DFT results

tetragonal Ba₂Bi₄GeS₁₀ (P4₂/mbc) by r2SCAN+rVV10 (remark: without LO-TO splitting) => highest-frequency Γ mode without LO–TO splitting 411 cm-1
tetragonal LiBe₂AlS₄ (I4̄2m) by r2SCAN (remark: without LO-TO splitting) => highest-frequency Γ mode without LO–TO splitting 570 cm-1
ScPS4 (P-1) by r2SCAN+D4 (remark: without LO-TO splitting) => highest-frequency Γ mode without LO–TO splitting 608 cm-1
monoclinic Bi(BF₄)F₂ (P2₁) by r2SCAN+rVV10 (remark: without LO-TO splitting) => highest-frequency Γ mode without LO–TO splitting 1203 cm-1
rhombohedral RbPt₂Se₃ (R3̄m) by r2SCAN+rVV10 (remark: without LO-TO splitting) => highest-frequency Γ mode without LO–TO splitting 228 cm-1
KSc2AsS2 (P-3m1) by r2SCAN (remark: without LO-TO splitting) => highest-frequency Γ mode without LO–TO splitting 348 cm-1
rhombohedral sodium hexafluoroarsenate(V) (NaAsF₆) (R3) by r2SCAN (remark: without LO-TO splitting) => highest-frequency Γ mode without LO–TO splitting 684 cm-1
LiCaP (Pnma) by r2SCAN+rVV10 (remark: without LO-TO splitting) => highest-frequency Γ mode without LO–TO splitting 416 cm-1
Ba2HfO4 (Pnma) by r2SCAN (remark: without LO-TO splitting) => highest-frequency Γ mode without LO–TO splitting 722 cm-1
monoclinic Ca₅P₈ (C2/m) by r2SCAN+rVV10 (remark: without LO-TO splitting) => highest-frequency Γ mode without LO–TO splitting 469 cm-1
triclinic KLiBe₂F₆ (P1) by r2SCAN+rVV10 (remark: without LO-TO splitting) => highest-frequency Γ mode without LO–TO splitting 944 cm-1
cinnabar-type HgSe (P3121) by r2SCAN+rVV10 (remark: without LO-TO splitting) => highest-frequency Γ mode without LO–TO splitting 221 cm-1; vs measured: HgSe (F-43m): highest zone-centre phonon 133 cm⁻¹ (90 K, Raman scattering)
P2O5 (Fdd2) by r2SCAN+rVV10 (remark: without LO-TO splitting) => highest-frequency Γ mode without LO–TO splitting 1358 cm-1
orthorhombic CuAuH₂S₂ (Cmme) by r2SCAN+D4 (remark: without LO-TO splitting) => highest-frequency Γ mode without LO–TO splitting 2560 cm-1
hexagonal zirconium(III) chloride (ZrCl₃) (P6̄2m) by r2SCAN+D4 (remark: without LO-TO splitting) => highest-frequency Γ mode without LO–TO splitting 327 cm-1
Sr2BiTaO6 (C2/m) by r2SCAN (remark: without LO-TO splitting) => highest-frequency Γ mode without LO–TO splitting 768 cm-1
LiCl (F-43m) by r2SCAN+rVV10 (remark: without LO-TO splitting) => highest-frequency Γ mode without LO–TO splitting 338 cm-1; vs measured: LiCl (Fm-3m): highest zone-centre phonon 201 cm⁻¹ (film, far-infrared transmission)
rhombohedral cadmium carbodiimide (CdCN₂) (R3̄m) by r2SCAN (remark: without LO-TO splitting) => highest-frequency Γ mode without LO–TO splitting 2041 cm-1
orthorhombic strontium metatantalate (SrTa₂O₆) (Pbam) by r2SCAN (remark: without LO-TO splitting) => highest-frequency Γ mode without LO–TO splitting 868 cm-1
Pb2ThO4 (I4/mmm) by r2SCAN+rVV10 (remark: without LO-TO splitting) => highest-frequency Γ mode without LO–TO splitting 537 cm-1
cubic Lu₂CdTe₄ (Fd3̄m) by r2SCAN+rVV10 (remark: without LO-TO splitting) => highest-frequency Γ mode without LO–TO splitting 166 cm-1
Cs2Mo3O9(SeO3) (P63) by r2SCAN (remark: without LO-TO splitting) => highest-frequency Γ mode without LO–TO splitting 977 cm-1
orthorhombic PO₂ (Fdd2) by HSE06 (remark: without LO-TO splitting) => highest-frequency Γ mode without LO–TO splitting 1333 cm-1
tetragonal diindium trisulfide by r2SCAN+rVV10 (remark: without LO-TO splitting) => highest-frequency Γ mode without LO–TO splitting 372 cm-1; vs measured: highest zone-centre phonon 367 cm⁻¹ (tetragonal defect spinel, Raman scattering)
triclinic Si₅B₂O₁₃ (P1) by r2SCAN+rVV10 (remark: without LO-TO splitting) => highest-frequency Γ mode without LO–TO splitting 1421 cm-1
Li3BiSe2Br2 (P3m1) by r2SCAN+D4 (remark: without LO-TO splitting) => highest-frequency Γ mode without LO–TO splitting 387 cm-1
triclinic La₁₃Sc₁₁O₃₆ (P1̄) by r2SCAN (remark: without LO-TO splitting) => highest-frequency Γ mode without LO–TO splitting 665 cm-1
monoclinic ditantalum pentoxide (Ta₂O₅) (C2/c) by r2SCAN (remark: without LO-TO splitting) => highest-frequency Γ mode without LO–TO splitting 997 cm-1
hexagonal RbLiBeF₄ (P6₃) by r2SCAN+rVV10 (remark: without LO-TO splitting) => highest-frequency Γ mode without LO–TO splitting 862 cm-1
NbVO5 (Cc) by r2SCAN (remark: without LO-TO splitting) => highest-frequency Γ mode without LO–TO splitting 1012 cm-1
CsCl-type potassium fluoride by r2SCAN+rVV10 (remark: without LO-TO splitting) => highest-frequency Γ mode without LO–TO splitting 178 cm-1; vs measured: KF (Fm-3m): highest zone-centre phonon 185.8 cm⁻¹
tetragonal niobium dioxide fluoride (NbO₂F) (P4/mmm) by r2SCAN (remark: without LO-TO splitting) => highest-frequency Γ mode without LO–TO splitting 465 cm-1